How well do first-principles methods describe Th2N2Se (P-3m1)?

Density
- calculated, PBE: 9.31 g/cm³
- calculated, r2SCAN: 9.32 g/cm³
- calculated, HSE06: 9.44 g/cm³
- calculated, PBEsol: 9.606 g/cm³
- calculated, r²SCAN+rVV10: 9.42 g/cm³
- lab: 9.43 g/cm³ (Ce2O2S type, X-ray density, X-ray diffraction)

Lattice constant a
- calculated, HSE06: 4.025 Å
- calculated, PBEsol: 4.006 Å
- calculated, r2SCAN: 4.04 Å
- lab: 4.029 Å (X-ray diffraction)

Lattice constant c
- calculated, HSE06: 7.165 Å
- calculated, PBEsol: 7.104 Å
- calculated, r2SCAN: 7.194 Å
- lab: 7.156 Å (X-ray diffraction)